Simulation summary

PET-OMat-S (machine-learned potential) predicts that SbFe3O6 in R3 has a Hill-averaged shear modulus G_H of 48.31 GPa, an aggregate Young's modulus Y (VRH) of 130.5 GPa, a c11 of 256.2 GPa, a c12 of 128.3 GPa, a c13 of 96.18 GPa and a c33 of 184.8 GPa.

SevenNet-l3i5 (machine-learned potential) gives MnMg4S5 in P3m1 a Hill-averaged shear modulus G_H of 18.17 GPa, an aggregate Young's modulus Y (VRH) of 49.26 GPa, a c11 of 84.00 GPa, a c12 of 48.16 GPa, a c13 of 40.97 GPa and a c33 of 84.74 GPa.

PET-OMat-S (machine-learned potential) gives rhombohedral zinc telluride in #160 a Hill-averaged shear modulus G_H of 18.69 GPa, an aggregate Young's modulus Y (VRH) of 48.70 GPa, a ΔE relative to the WZ phase of -1.75 meV per atom, a Poisson's ratio (Voigt–Reuss–Hill average) of 0.303, a polycrystalline P-wave velocity of 3.491 km/s and a v_t (polycrystal) of 1.856 km/s. Measurements on ZnTe (F-43m) find a shear modulus of 23.5 GPa, a Young's modulus of 61.1 GPa, a Poisson's ratio of 0.3 and a longitudinal speed of sound of 3.8 km/s (298 K).

SevenNet-l3i5 (machine-learned potential) gives wurtzite cadmium selenide a Hill-averaged shear modulus G_H of 13.20 GPa, an aggregate Young's modulus Y (VRH) of 36.06 GPa, a c11 of 62.81 GPa, a c12 of 38.53 GPa, a c13 of 31.81 GPa and a c33 of 72.72 GPa. Experimentally, it has a shear modulus of 15.29 GPa (polycrystal, 295 K, from pulse-echo speeds of sound), a Young's modulus of 50 GPa, a C11 of 74 GPa (single crystal, 298 K), a C12 of 45.2 GPa (single crystal, 298 K), a C13 of 39.3 GPa (at room temperature, on a single crystal) and a C33 of 83.6 GPa (single crystal, 298 K).

GGA-PBEsol gives trigonal GaAlSb2 in #156 a Hill-averaged shear modulus G_H of 29.02 GPa, an aggregate Young's modulus Y (VRH) of 73.55 GPa, a c11 of 95.88 GPa, a c12 of 35.02 GPa, a c13 of 25.05 GPa and a c33 of 111.8 GPa.

SevenNet-l3i5 (machine-learned potential) predicts that Li2SiO3 in Cmc21 has a Hill-averaged shear modulus G_H of 47.63 GPa and an aggregate Young's modulus Y (VRH) of 117.2 GPa.

r²SCAN gives cubic gallium phosphide in #216 (at the lattice parameters of InP) a Hill-averaged shear modulus G_H of 37.84 GPa, an aggregate Young's modulus Y (VRH) of 71.94 GPa, a c11 of 69.48 GPa, a c12 of -2.00 GPa and a c44 of 39.30 GPa. In the lab, unstrained GaP (zincblende, F-43m) shows a shear modulus of 58 GPa (isotropic polycrystal average) and a Young's modulus of 142.9 GPa (isotropic polycrystal average).

SevenNet-0 (machine-learned potential) gives orthorhombic YIn7N8 in #65 a Hill-averaged shear modulus G_H of 64.10 GPa and an aggregate Young's modulus Y (VRH) of 168.9 GPa.

PET-OMat-S (machine-learned potential) predicts that trigonal ScFeAl2O6 in #164 (remark: not the ground state) has a Hill-averaged shear modulus G_H of 102.4 GPa, an aggregate Young's modulus Y (VRH) of 261.1 GPa, a c11 of 317.9 GPa, a c12 of 144.2 GPa, a c13 of 127.0 GPa and a c33 of 306.8 GPa.

PET-OMat-S (machine-learned potential) predicts that NbBPb2 in R3m (remark: doubtful: it relaxed to a cell whose proportions differ from the given one's by over 8%) has a Hill-averaged shear modulus G_H of 10.53 GPa, an aggregate Young's modulus Y (VRH) of 27.18 GPa, a c11 of 127.0 GPa, a c12 of 57.01 GPa, a c13 of 0.61 GPa and a c33 of 2.02 GPa.

DFT-LDA gives monoclinic ZrSnSe4 in #10 a Hill-averaged shear modulus G_H of 19.74 GPa and an aggregate Young's modulus Y (VRH) of 51.86 GPa.

MACE-MPA-0 (machine-learned potential) gives monoclinic B3Al2Sb5 in #5 a Hill-averaged shear modulus G_H of 30.65 GPa, an aggregate Young's modulus Y (VRH) of 81.36 GPa, a Poisson's ratio (Voigt–Reuss–Hill average) of 0.327, an empirically estimated Vickers hardness of 4.628 GPa, a polycrystalline P-wave velocity of 4.813 km/s and a v_t (polycrystal) of 2.439 km/s.

Tersoff (force field) gives lonsdaleite germanium a Hill-averaged shear modulus G_H of 58.08 GPa, an aggregate Young's modulus Y (VRH) of 138.8 GPa, a c11 of 156.7 GPa, a c12 of 39.39 GPa, a c13 of 31.24 GPa and a c33 of 164.9 GPa. Experiment gives Ge (Fd-3m) a shear modulus of 54.5 GPa (isotropic aggregate from single-crystal elastic data) and a Young's modulus of 138 GPa.

GGA-PBE predicts that tetragonal NaLaZr2O6 in #123 has a Hill-averaged shear modulus G_H of 75.01 GPa, an aggregate Young's modulus Y (VRH) of 194.1 GPa, a c11 of 290.4 GPa, a c12 of 63.13 GPa and a c13 of 99.10 GPa.

MACE-MPA-0 (machine-learned potential) gives rhombohedral TaWNi3Cu in #160 a Hill-averaged shear modulus G_H of 106.4 GPa, an aggregate Young's modulus Y (VRH) of 279.4 GPa, a c11 of 414.4 GPa, a c12 of 175.8 GPa, a c13 of 168.4 GPa and a c33 of 396.9 GPa.

GGA-PBEsol gives trigonal Cu2InGaO4 in #164 (remark: doubtful) a Hill-averaged shear modulus G_H of 44.41 GPa, an aggregate Young's modulus Y (VRH) of 121.7 GPa, a c11 of 197.3 GPa, a c12 of 92.07 GPa, a c13 of 124.6 GPa and a c33 of 436.5 GPa.

PET-OMat-S+D3(BJ) (machine-learned potential) gives Cd2MgSeTe2 in P3m1 a Hill-averaged shear modulus G_H of 12.48 GPa, an aggregate Young's modulus Y (VRH) of 34.03 GPa, a c11 of 62.40 GPa, a c12 of 33.12 GPa, a c13 of 29.28 GPa and a c33 of 66.90 GPa.

PET-MAD-S 1.6 (machine-learned potential) predicts that tetragonal InAl3Sb4 in #115 has a Hill-averaged shear modulus G_H of 24.46 GPa, an aggregate Young's modulus Y (VRH) of 62.87 GPa, a c11 of 87.34 GPa, a c12 of 21.73 GPa, a c13 of 37.78 GPa and a c33 of 69.88 GPa.

GFN1-xTB (tight binding) gives rock-salt VN in Fm-3m a Hill-averaged shear modulus G_H of 44.65 GPa, an aggregate Young's modulus Y (VRH) of 122.8 GPa, a c11 of 215.5 GPa, a c12 of 137.0 GPa, a c44 of 48.66 GPa and a Poisson's ratio (Voigt–Reuss–Hill average) of 0.375. In the lab, it shows a shear modulus of 159 GPa (isotropic average) and a Young's modulus of 357 GPa (NaCl type). In the lab, VN (Fm-3m) shows a Poisson's ratio of 0.256 (film, VRH average of measured elastic constants). In the lab, VN (cubic, Fm-3m) shows a C11 of 530 GPa (epitaxial single-crystal film on MgO(001), 1.2 um thick, SAW velocity directional variation), a C12 of 121 GPa (epitaxial single-crystal film on MgO(001), 1.2 um thick, SAW velocity directional variation) and a C44 of 138 GPa (epitaxial single-crystal film on MgO(001), 1.2 um thick, SAW velocity directional variation).

rigid-ion Morse (force field) predicts that monoclinic Sc2GeSiO7 in #8 has a Hill-averaged shear modulus G_H of 70.38 GPa, an aggregate Young's modulus Y (VRH) of 184.3 GPa, a Poisson's ratio (Voigt–Reuss–Hill average) of 0.310, a polycrystalline P-wave velocity of 8.233 km/s, a v_t (polycrystal) of 4.323 km/s and a Debye characteristic temperature from elastic data of 626.4 K.

MACE-MPA-0 (machine-learned potential) predicts that PdCd2Zn in Pmm2 has a Hill-averaged shear modulus G_H of 22.98 GPa, an aggregate Young's modulus Y (VRH) of 62.28 GPa, a Poisson's ratio (Voigt–Reuss–Hill average) of 0.355, a polycrystalline P-wave velocity of 3.339 km/s, a v_t (polycrystal) of 1.582 km/s and a Debye characteristic temperature from elastic data of 202.4 K.

SevenNet-0 (machine-learned potential) gives tetragonal Al5P4As in #119 a Hill-averaged shear modulus G_H of 32.82 GPa, an aggregate Young's modulus Y (VRH) of 87.16 GPa, a c11 of 132.9 GPa, a c12 of 50.02 GPa, a c13 of 69.13 GPa and a c33 of 116.8 GPa.

PET-OMAD-S (machine-learned potential) gives tetragonal Li4SrSe2I2 in #123 a Hill-averaged shear modulus G_H of 11.61 GPa, an aggregate Young's modulus Y (VRH) of 30.06 GPa, a c11 of 43.45 GPa, a c12 of 19.44 GPa, a c13 of 13.67 GPa and a c33 of 40.29 GPa.

PET-OMat-S (machine-learned potential) predicts that ReMnAl2Pb2 in P-4m2 has a Hill-averaged shear modulus G_H of 40.57 GPa, an aggregate Young's modulus Y (VRH) of 102.7 GPa, a c11 of 142.2 GPa, a c12 of 48.28 GPa, a c13 of 39.65 GPa and a c33 of 120.0 GPa.

GGA-PBE predicts that rhombohedral In2GaAlS6 in #146 has a Hill-averaged shear modulus G_H of 29.57 GPa, an aggregate Young's modulus Y (VRH) of 78.86 GPa, a c11 of 131.7 GPa, a c12 of 67.85 GPa and a c13 of 46.13 GPa.

PET-OMAD-S (machine-learned potential) predicts that monoclinic Ta3WC2N2 in #8 has a Hill-averaged shear modulus G_H of 205.2 GPa and an aggregate Young's modulus Y (VRH) of 507.3 GPa.

DFT-LDA predicts that GeSi5 in Imm2 has a Hill-averaged shear modulus G_H of 64.76 GPa and an aggregate Young's modulus Y (VRH) of 157.7 GPa.

GGA-PBEsol predicts that tetragonal NaAgSe in #129 (remark: doubtful) has a Hill-averaged shear modulus G_H of 17.47 GPa, an aggregate Young's modulus Y (VRH) of 45.80 GPa, a c11 of 67.39 GPa, a c12 of 23.23 GPa, a c13 of 29.37 GPa and a c33 of 65.25 GPa.

GGA-PBE predicts that HfGeO4 in I41md has a Hill-averaged shear modulus G_H of 96.89 GPa, an aggregate Young's modulus Y (VRH) of 249.3 GPa, a c11 of 373.8 GPa, a c12 of 26.35 GPa and a c13 of 138.0 GPa.

SevenNet-l3i5 (machine-learned potential) gives B1 lanthanum nitride a Hill-averaged shear modulus G_H of 46.07 GPa, an aggregate Young's modulus Y (VRH) of 123.3 GPa, a c11 of 162.4 GPa, a c12 of 109.1 GPa, a c44 of 66.43 GPa and a Poisson's ratio (Voigt–Reuss–Hill average) of 0.338.

PET-MAD-S 1.6+D3(BJ) (machine-learned potential) gives rhombohedral LiGaSTe in #160 a Hill-averaged shear modulus G_H of 16.23 GPa, an aggregate Young's modulus Y (VRH) of 42.41 GPa, a c11 of 70.80 GPa, a c12 of 28.40 GPa, a c13 of 17.15 GPa and a c33 of 63.53 GPa.

DFT-LDA gives trigonal selenium in #152 a Hill-averaged shear modulus G_H of 25.77 GPa, an aggregate Young's modulus Y (VRH) of 63.61 GPa, a c11 of 53.66 GPa, a c12 of 15.57 GPa and a c13 of 37.64 GPa. Measurements on Se (amorphous) find a Young's modulus of 10.3 GPa (293 K). Measurements on Se (gray, P3121) find a shear modulus of 6.46 GPa.